Ti2TaGe6 (titanium tantalum germanide) [C222], (001) face, t_film = 6.7 Å
functional: PBEsol
computed band-gap energy: 0.0 eV

half-Heusler ZrPdGe [F-43m], (110) surface, 8.6 Å film
functional: HSE06
computed band-gap energy: 0.4 eV

ZrHfCSi, slab cut parallel to the (110) plane, with a thickness of about 12 Å, orientation given in the ordered crystal's own axes
functional: PBEsol
computed band-gap energy: 0.0 eV

Cs4BiSbO5 [Cm]
functional: PBEsol
computed band-gap energy: 2.8 eV

BaPdSi3 (barium palladium silicide) [I4mm], (100) face, t_film = 4.4 Å
functional: HISS
computed band-gap energy: 0.0 eV

NaHClBr(010) slab [Cm], t_film = 6.6 Å
functional: TASK
remark: doubtful: the result may have an error that comes from the set-up or the analysis
computed band-gap energy: 6.8 eV

NbGe (niobium germanide), slab cut parallel to the (001) plane, thickness ≈ 10 Å
functional: HSE12s
computed band-gap energy: 0.0 eV

Heusler Fe2TiSi(110) slab, t_film = 6.0 Å
functional: HSE06
remark: doubtful
computed band-gap energy: 0.0 eV
measured: Fe2TiSi (full Heusler L2_1, Fm-3m): band gap 0.4 eV (film, 300 K, optical absorption)